DFT results

At the EAM (force field) level, FePtNi₆ in #25 shows a V/N of 11.1 Å^3/atom.

According to PET-MAD-S 1.6 (machine-learned potential), In₅GaP₆ in #8 has a heat of formation of -0.39 eV per atom.

According to SCAN, SnPbSi₂O₈ in #44 (under an applied pressure of 5 GPa) has an electron effective mass m* of 0.26 m_0.

According to PET-OMAD-S (machine-learned potential), Mg2AsI in R3m (+1.5% biaxial strain in the (0001) plane) has a V/N of 31.8 Å^3/atom.

According to r2SCAN meta-GGA, Pb₂PTaO₆ in #38 (remark: doubtful: it includes the strain energy of another functional's geometry) has a heat of formation of -1.97 eV per atom.

At the DFT (PBEsol) level, Pb₂CuWO₆ in #87 (+1% [001] uniaxial strain) shows a magnetization M of 0.08 μ_B/atom.

When GeO2 (P3221) is measured, the volume is 13.53 Å³/atom (diffraction). According to DFT-LDA, alpha-quartz germanium dioxide has a V/N of 12.8 Å^3/atom.

According to PET-OMat-S (machine-learned potential), Pd₃Zn₃SnGe in #6 ((001) biaxial strain, ε = +3.6%) has a V/N of 16.5 Å^3/atom.

At the DFT (PBEsol) level, Li₂FeO₃ in #36 ((100) biaxial strain, ε = +2%) shows a V/N of 10.8 Å^3/atom.

At the r2SCAN meta-GGA level, In₄GaAlSb₆ in #156 shows a B_0 of 46 GPa.

At the DFT (PBE) level, ZrTi3Si4 in Cc (+0.75% biaxial strain in the (001) plane) shows a V/N of 15.9 Å^3/atom.

According to Stillinger-Weber (force field), Cd₂SeTe in #156 (ε_biax = -1.5% in the (112̄0) plane, all other strains zero) (remark: without LO-TO splitting) has a highest Γ-point phonon frequency of 248 1/cm.

According to DFT (PBEsol), BaAu₂ in #191 has a near-Fermi-level density of states (DOS, window half-width ≈ 0.2 eV) of 0.313 states/eV per atom and a ⟨v_F⟩ of 6.922 10⁵ m/s.

At the r²SCAN+rVV10 level, SnCuO₂ in #8 (remark: doubtful: it includes the strain energy of another functional's geometry) shows a heat of formation of -0.88 eV per atom.

At the vdW-DF-cx level, Na₂CdSnS₄ in #121 shows an electron effective mass m* of 0.26 m_0.

At the GLLB-SC level, ZrSi₂O₆ in #21 (remark: doubtful) shows a m_h* (harmonic average over directions) of 2.479 m_0.

According to HSE06@PBE, BaSrHfSnO₆ in #216 has a computed direct band gap of 5.930 eV.

At the optB88-vdW level, ZrTiGe₂ in #59 shows a V/N of 18.3 Å^3/atom.

According to r2SCAN meta-GGA, NaLaHf₂O₆ in #121 ((110) biaxial strain, ε = +2%) has a lattice parameter along the a axis of 5.680 Å, a c-axis lattice parameter of 8.405 Å, a mass per unit volume of 7.535 g/cm3, a mean nearest-neighbor separation of 2.173 Å, a distance from oxygen to the closest atom in its first coordination shell of 2.051 Å and a maximum first-shell O–neighbour separation r_max of 2.115 Å.

According to SevenNet-0 (machine-learned potential), Ga4AlNAs4 in R3m has a lowest ω_opt(Γ) (< 0 if imaginary) of 36.45 1/cm.

According to PET-OMAD-S+D3(BJ) (machine-learned potential), BaSrHf₂O₆ in #123 (P4/mmm-ordered, unlike-pair fraction 67%) has an energy relative to the P4/mmm ordering with 33% unlike pairs of 1.776 meV atom⁻¹.

According to DFT (PBEsol), rutile-type ruthenium dioxide ((001) biaxial strain, ε = +2.4%) has an out-of-plane strain normal to (001) of -1.901 %.

According to DFT (PBEsol), Ta₃WMo₄N₄ in #99 has a near-Fermi-level density of states (DOS, window half-width ≈ 0.4 eV) of 0.318 states/eV per atom.

At the DFT (PBEsol) level, Cu₂NF in #115 shows a near-Fermi-level density of states (DOS, window half-width ≈ 0.2 eV) of 0.331 states/eV per atom and a ⟨v_F⟩ of 3.509 10⁵ m/s.

At the PET-OMat-S (machine-learned potential) level, In₂GaP₃ in #44 (ε = -2.4% along [001], all other strain components zero) (remark: without LO-TO splitting) shows a highest Γ-point phonon frequency of 360 1/cm.

According to PET-OMat-S+D3(BJ) (machine-learned potential), In₂Ga₂SSe₃ in #156 (ε_biax = -1.5% in the (0001) plane, all other strains zero) has a strain-induced change in total energy of 3.937 meV atom⁻¹ and a mean in-plane normal stress in the tension-positive convention of -1.694 GPa.

At the DFT (PBEsol) level, LiPbH₃ in #221 (lattice parameters set to LiBaH₃ values) shows a G_Hill of 23.67 GPa, an isotropic Young's modulus in the Voigt–Reuss–Hill (VRH) scheme of 54.33 GPa, a C11 of 55.28 GPa, a C12 of 10.92 GPa, a C44 of 24.71 GPa and a Poisson's ratio ν_H in the Hill approximation of 0.148.

At the SevenNet-0 (machine-learned potential) level, LuSH in P4/nmm shows a C44 of 39.61 GPa, a Poisson's ratio ν_H in the Hill approximation of 0.300, a speed of sound (longitudinal, polycrystalline) of 4.257 km s⁻¹, a polycrystalline shear wave velocity of 2.276 km s⁻¹ and an elastic Debye temperature θ_D of 310.9 K.

At the MACE-MPA-0 (machine-learned potential) level, MnFePtAl in F-43m shows a heat of formation of -0.46 eV per atom.

At the rVV10 level, BiTeF in P63mc shows a computed direct band gap of 1.244 eV.

At the r²SCAN+D4 level, MgZn₄O₅ in #12 (+2.25% [001] uniaxial strain) shows a strain-induced change in total energy of 4.054 meV atom⁻¹ and a tension-positive uniaxial stress of 6.116 GPa.

According to HSE06@PBE, CsLaMoO₅ in #129 (under an applied pressure of 6 GPa) has a computed direct band gap of 5.075 eV.